First-principles data

Compound; Symmetry; System; Functional; Remark; Result; lab value
Co4 Ni3 Pd3; P3m1; -; r²SCAN+rVV10; -; theoretical band-gap energy 0.00 eV; -
Ag1 C4 Cu1 N6; Amm2; -; r²SCAN+rVV10; -; theoretical band-gap energy 2.41 eV; -
Al1 B4 Ga1; C2/m; -; r2SCAN; -; ΔEf 0.20 eV per atom; -
Ge3 Si1 Ta4 Zr4; Pm; -; BLYP; -; mean density of states in a window of roughly ±0.4 eV centred on EF 0.560 states/eV per atom; -
Ag2 La1 Pb2; I4/mmm; -; SG4; -; mean density of states in a window of roughly ±0.2 eV centred on EF 0.278 states/eV per atom; -
Ga1 Ni5 P1; P4/mmm; (100) in-plane biaxial strain of +2%, no out-of-plane cell relaxation; PBEsol; -; "mean density of states in a window of roughly ±0.2 eV centred on EF 0.199 states/eV per atom; strain energy per atom 11.87 meV per atom; avg. in-plane stress (+ = tension) 8.428 GPa"; -
Ga1 O4 Ta1; Cmmm; -; LDA (VWN); -; electron band mass 0.59 m_e; -
Ca1 Rh3 Si2; P6/mmm; -; PBEsol; -; theoretical band-gap energy 0.00 eV; -
Sn3PtS7Te; R3m; +2% uniaxial strain along [0001]; LC-ωPBE; -; theoretical band-gap energy 5.59 eV; -
Pt1 Se6 Ta1 Ti1; Cm; -; PBEsol+DMFT; -; "largest persistent d-electron local moment in the paramagnet 0.275 Bohr magnetons; max. instantaneous d moment 1.517 Bohr magnetons; quasiparticle mass enhancement 1.142"; -
NaBrF6; R-3m; -; AM05; -; cell volume per atom 14.5 Å^3/atom; -
Ta2Mo2CN3; P3m1; +1% uniaxial strain along [0001]; r2SCAN; -; "lattice parameter a 2.903 Å; lattice parameter c 11.65 Å; density ρ 11.87 g/cm3; mean nearest-neighbour (NN) spacing 2.201 Å; shortest bond length from C to its first coordination sphere 2.178 Å; distance from C to its farthest first-shell neighbor 2.246 Å"; -
Ag2 As2 Cu1 Fe1 O8; P-4; -; PBEsol; doubtful; "mean density of states in a window of roughly ±0.4 eV centred on EF 0.246 states/eV per atom; spin polarisation in the vicinity of the Fermi level -75.61 %"; -
C2 N4 Si1; Pn-3m; (001) in-plane biaxial strain of +3%, no out-of-plane cell relaxation; PBEsol+D3(BJ); -; theoretical direct band gap 4.113 eV; -
MnGeBr4; C2/m; on the lattice of MnGeCl4; r²SCAN+rVV10; -; B0 54 GPa; -
Ba2 Lu2 O5; Ima2; -0.75% biaxial strain parallel to (100); PBEsol; -; "strain energy per atom 1.149 meV per atom; avg. in-plane stress (+ = tension) -1.224 GPa"; -
PbHg2Zn2Se5; R3m; -; r2SCAN; -; cell volume per atom 28.2 Å^3/atom; -
Ba1 Cu2 In1 S1 Se3; Cm; -4.5% strain along [010], no Poisson relaxation; PBEsol; -; "mean density of states in a window of roughly ±0.2 eV centred on EF 0.358 states/eV per atom; strain energy per atom 18.10 meV per atom; applied uniaxial stress (σ > 0 for tension) -5.589 GPa"; -
β-KrF2; P4_2/mnm; under an applied pressure of 2 GPa; SevenNet-l3i5+D3(BJ) (machine-learned potential); -; cell volume per atom 19.2 Å^3/atom; -
O1 Sb1 Se1; I4/mmm; -; MACE-MPA-0 (machine-learned potential); -; cell volume per atom 20.0 Å^3/atom; -
Cu1 O1; P4/nmm; -; r²SCAN+rVV10; -; "mean density of states in a window of roughly ±0.2 eV centred on EF 0.447 states/eV per atom; average vF 5.269 10⁵ m/s; energy difference ΔE with respect to the Cmce phase 60.43 meV per atom"; -
Al1 In3 P2 Sb2; Cm; -; PET-MAD-S 1.6+D3(BJ) (machine-learned potential); -; lowest optical phonon frequency at Γ (imaginary shown as negative) 37.96 cm^-1; -
Al2 As8 Bi1 In8 Sb1; Pm; -; LDA; doubtful: it includes the strain energy of another functional's geometry; ΔEf -0.17 eV per atom; -
S1 Se3 Ta1 V1; P3m1; with the lattice vectors of TaSnSSe3; optB88-vdW; -; total magnetic moment per atom 0.19 μB/atom; -
Ta5 Ti3; Im-3m; with the lattice vectors of Ta5W3; r2SCAN; without LO-TO splitting; top zone-centre optical mode 228 cm^-1; -
B2 CsBr; -; -0.8% biaxial strain parallel to (110); TPSS; -; theoretical band-gap energy 4.64 eV; unstrained CsBr (CsCl type, Pm-3m): band gap 7.3 eV (mostly low-temperature values)
orthorhombic KNbO3; -; -; r²SCAN-L; -; cell volume per atom 13.0 Å^3/atom; volume 12.94 Å³/atom (diffraction)
Au1 Li1 O4 Sr2; P4/mmm; (001) in-plane biaxial strain of +2%, no out-of-plane cell relaxation; HSE06; -; electron band mass 0.88 m_e; -
C4H6N2S2Si; Pmmn; -; rVV10; -; ΔEf -0.20 eV per atom; -
Hg1 K2 S4 Sn1; C2; -; r2SCAN; -; cell volume per atom 28.0 Å^3/atom; -
MnRuPt6; Fm-3m; -; PBEsol; -; "density ρ 18.89 g/cm3; mean nearest-neighbour (NN) spacing 2.742 Å; lattice parameter a 7.755 Å; avg. NN distance at the Ru site (12 neighbors) 2.742 Å"; -
Hg3 S2 Te3 Zn2; Cm; -; BEEF-vdW; -; ΔEf -0.25 eV per atom; -